Simulation summary

CsNO<sub>3</sub> (cesium nitrate) in Pmmn, #59 was studied in HSE06, where its calculated minimum vertical band gap equals 5.217 eV.
BiInO<sub>3</sub> (bismuth indate) in R-3, #148 was studied in PBEsol, where its cell volume per atom equals 14.4 Å^3/atom. When BiInO3 (Pna21) is measured, the volume is 13.99 Å³/atom (diffraction).
MgScIrRh in F-43m was studied in TPSS, where its density of electronic states g(E) within roughly 0.2 eV on either side of the Fermi level equals 0.413 states/eV per atom and its mean carrier speed at the Fermi energy equals 7.655 10⁵ m/s.
Within PBEsol, Au1 Cs1 S2 in P4/mbm, #127 (remark: without LO-TO splitting) is found to have a highest Γ-point phonon frequency of 331 cm-1.
Ge5 Si1 Sn2 in P3m1, #156 (+3% axial strain along [0001] at fixed cross-section) was studied in HISS, where its E<sub>strain</sub> equals 10.96 meV per atom and its uniaxial stress σ (positive in tension) equals 4.522 GPa.
Al1 V3 in P4/mmm, #123 was studied in PBEsol, where its cell volume per atom equals 13.5 Å^3/atom.
Within PBEsol, Cd3 Hg1 S1 Se2 Te1 in Cm, #8 is found to have a B<sub>0</sub> of 51 GPa.
C1 Ca2 Ge2 Os2 in C2/m, #12 was studied in PET-OMAD-S (machine-learned potential) (remark: without LO-TO splitting), where its highest Γ-point phonon frequency equals 928 cm-1.
Within r2SCAN, WO3 in P4/nmm (-3.6% biaxial strain in the (100) plane, other dimensions held) is found to have a highest Gamma-point phonon wavenumber of the calculated cell of 1148 cm-1, an E<sub>strain</sub> of 46.85 meV per atom and an average of the two in-plane principal stresses (tension taken as positive) of -16.73 GPa.
Ge1 Rb2 Se4 Zn1 in I-42m, #121 was studied in HSE06, where its calculated band gap E<sub>g</sub> equals 2.80 eV.
Co2 Ir1 Nb1 in P4/mmm, #123 ((110) plane strained biaxially by +1.6%) was studied in PET-OMat-S (machine-learned potential), where its E<sub>strain</sub> equals 10.20 meV per atom and its average of the two in-plane principal stresses (tension taken as positive) equals 7.558 GPa.
Within MVS, Pb1 Sc3 in P6<sub>3</sub>/mmc, #194 is found to have a density of electronic states g(E) within roughly 0.2 eV on either side of the Fermi level of 1.556 states/eV per atom.